Simulation summary

Compound & Symmetry & System & Method & Calculated energy gap [eV] & experimental value \\
\hline
α-tin & Fd$\bar{3}$m, #227 & +0.8% strain applied along the [001] axis & r²SCAN & 0.0 & unstrained Sn (α (gray tin), Fd-3m): band gap 0.0 eV (zero-gap) \\
Al3PAsSb & Cm & +4.5% shear strain between [010] and [001] & vdW-DF-cx & 0.6 & - \\
MoCu$_{6}$Al & P4/mmm, #123 & - & HISS & 0.0 & - \\
Mo & Im-3m & -1.5% uniaxial strain along [001] & r²SCAN & 0.0 & unstrained Mo (Im-3m): band gap 0 eV (a metal, no gap) \\